KMo2F7 (space group C2) by a study of an altermagnet's splitting in HSE06 (with r2SCAN's k-mesh correction) => mean altermagnetic splitting in HSE06 0.018 eV
Pd2O3 (space group R-3c) by r2SCAN meta-GGA => density 7.63 g/cm³, energy above competing phases 140 meV/atom, cohesive energy 3.71 eV/atom, states at Fermi level 0.65 per eV per atom
CsCl-type YCd, pH: 7 by a Pourbaix diagram (r2SCAN, with tabulated energies of ions and oxides) => driving force to decompose in water at pH 7 and 0 V 2.88 eV per atom, share of its atoms other than O and H that dissolve or leave as gas at pH 7 and 0 V 100 %, volume of the solids with oxygen that it turns into at pH 7 and 0 V, over its own 0.0
Be3H4ClF (space group P1) by HSE06 hybrid DFT (remark: without LO-TO splitting) => highest zone-center phonon frequency 2063 cm-1